Computed values

Task: estimate the the RPA on the volume (on r²SCAN's orbitals) result for LiAsTeO<sub>6</sub> [P-31c, No. 163].
Answer: volume in the random-phase approximation 11.02 Å³/atom

Q: What does the RPA on the volume (on r²SCAN's orbitals) give for strontium metasilicate [P-1, No. 2]?
A: The volume in the random-phase approximation is 14.08 Å³/atom.
Experimentally, SrSiO3 (C2/c) has a volume of 14.87 Å³/atom (293 K, diffraction).

Q: What does the RPA on the volume (on r²SCAN's orbitals) give for D03-ordered triiron aluminide?
A: The volume in the random-phase approximation is 12.49 Å³/atom.

Task: estimate the the RPA on the volume (on r²SCAN's orbitals) result for TcSi [P2<sub>1</sub>3, No. 198].
Answer: volume in the random-phase approximation 13.53 Å³/atom

Q: What does the RPA on the volume (on r²SCAN's orbitals) give for Cr<sub>2</sub>ThSi<sub>2</sub> [I4/mmm, No. 139]?
A: The volume in the random-phase approximation is 17.54 Å³/atom.

Q: What does the RPA on the volume (on r²SCAN's orbitals) give for magnesium silicofluoride [R-3, No. 148]?
A: The volume in the random-phase approximation is 11.18 Å³/atom.

Task: estimate the the RPA on the volume (on r²SCAN's orbitals) result for MnLi<sub>2</sub>TeO<sub>6</sub> [R3, No. 146].
Answer: volume in the random-phase approximation 9.38 Å³/atom

Task: estimate the the RPA on the volume (on PBEsol's orbitals) result for KNaCl2 [R-3m].
Answer: volume in the random-phase approximation 26.16 Å³/atom

Q: What does the RPA on the volume (on r²SCAN's orbitals) give for RbBS2 [R-3c]?
A: The volume in the random-phase approximation is 26.48 Å³/atom.
In experiments on RbBS2 (R-3c), the volume is 26.48 Å³/atom (diffraction).

Task: estimate the the RPA on the volume (on r²SCAN's orbitals) result for potassium wolframate [C2/m, No. 12].
Answer: volume in the random-phase approximation 18.07 Å³/atom
Measurements on it find a volume of 18.36 Å³/atom (diffraction).

Task: estimate the the RPA on the volume (on r²SCAN's orbitals) result for Al<sub>2</sub>Mg<sub>2</sub>S<sub>5</sub> [P-3m1, No. 164].
Answer: volume in the random-phase approximation 20.03 Å³/atom

Task: estimate the the RPA on the volume (on PBEsol's orbitals) result for ZnNa<sub>2</sub>GeO<sub>4</sub> [Pc, No. 7].
Answer: volume in the random-phase approximation 13.33 Å³/atom
Measurements on ZnNa2GeO4 (Pc) find a volume of 13.26 Å³/atom (diffraction).

Task: estimate the the RPA on the volume (on PBEsol's orbitals) result for Li<sub>8</sub>NaNSe<sub>3</sub> [Pm-3m, No. 221].
Answer: volume in the random-phase approximation 14.92 Å³/atom

Q: What does the RPA on the volume (on r²SCAN's orbitals) give for Mn<sub>2</sub>RaSb<sub>2</sub> [P-3m1, No. 164]?
A: The volume in the random-phase approximation is 31.39 Å³/atom.

Task: estimate the the RPA on the volume (on r²SCAN's orbitals) result for rock-salt lead(II) telluride.
Answer: volume in the random-phase approximation 34.06 Å³/atom
Experimentally, it has a volume of 33.36 Å³/atom (120 K, diffraction).

Q: What does the RPA on the volume (on r²SCAN's orbitals) give for TcBaO<sub>3</sub> [Pm-3m, No. 221]?
A: The volume in the random-phase approximation is 13.07 Å³/atom.

Task: estimate the the RPA on the volume (on r²SCAN's orbitals) result for Mg<sub>2</sub>ThSi<sub>2</sub> [P4/mmm, No. 123].
Answer: volume in the random-phase approximation 20.38 Å³/atom

Q: What does the RPA on the volume (on r²SCAN's orbitals) give for Th<sub>3</sub>PS<sub>2</sub> [Immm, No. 71]?
A: The volume in the random-phase approximation is 23.52 Å³/atom.

Task: estimate the the RPA on the volume (on r²SCAN's orbitals) result for La3Th3Si4 [Amm2].
Answer: volume in the random-phase approximation 26.42 Å³/atom

Task: estimate the the RPA on the volume (on r²SCAN's orbitals) result for Ca<sub>3</sub>InB<sub>3</sub>O<sub>9</sub> [R-3, No. 148].
Answer: volume in the random-phase approximation 11.53 Å³/atom

Q: What does the RPA on the volume (on r²SCAN's orbitals) give for Sn<sub>2</sub>Li<sub>6</sub>O<sub>7</sub> [P-1, No. 2]?
A: The volume in the random-phase approximation is 10.16 Å³/atom.

Q: What does the RPA on the volume (on r²SCAN's orbitals) give for Rh<sub>3</sub>Cr<sub>2</sub> [I4/mmm, No. 139]?
A: The volume in the random-phase approximation is 13.38 Å³/atom.

Q: What does the RPA on the volume (on r²SCAN's orbitals) give for quartz-type BPO4 [P3121]?
A: The volume in the random-phase approximation is 9.42 Å³/atom.
As measured, it has a volume of 9.48 Å³/atom (diffraction).

Q: What does the RPA on the volume (on r²SCAN's orbitals) give for Ni9SiSb2 [P4/mmm]?
A: The volume in the random-phase approximation is 12.22 Å³/atom.

Task: estimate the the RPA on the volume (on r²SCAN's orbitals) result for Th<sub>2</sub>CN [R-3m, No. 166].
Answer: volume in the random-phase approximation 18.24 Å³/atom

Task: estimate the the RPA on the volume (on PBEsol's orbitals) result for natroxalate (disodium oxalate).
Answer: volume in the random-phase approximation 11.72 Å³/atom
Measurements on it find a volume of 11.92 Å³/atom (295 K, diffraction).

Q: What does the RPA on the volume (on PBEsol's orbitals) give for layered perovskite TiLaNaO<sub>4</sub>?
A: The volume in the random-phase approximation is 13.19 Å³/atom.

Task: estimate the the RPA on the volume (on PBEsol's orbitals) result for Na2O2 [P-62m].
Answer: volume in the random-phase approximation 12.34 Å³/atom
When it is measured, the volume is 12.48 Å³/atom (diffraction).

Q: What does the RPA on the volume (on r²SCAN's orbitals) give for dilithium metasilicate [Cmc2<sub>1</sub>, No. 36]?
A: The volume in the random-phase approximation is 9.78 Å³/atom.
Experimentally, it has a volume of 9.84 Å³/atom (diffraction).

Task: estimate the the RPA on the volume (on PBEsol's orbitals) result for ZnNa<sub>2</sub>O<sub>2</sub> [P2<sub>1</sub>/c, No. 14].
Answer: volume in the random-phase approximation 13.13 Å³/atom

Q: What does the RPA on the volume (on r²SCAN's orbitals) give for CuHfSi<sub>2</sub> [P4/nmm, No. 129]?
A: The volume in the random-phase approximation is 15.08 Å³/atom.

Q: What does the RPA on the volume (on r²SCAN's orbitals) give for AlCo<sub>3</sub> [Fm-3m, No. 225]?
A: The volume in the random-phase approximation is 11.55 Å³/atom.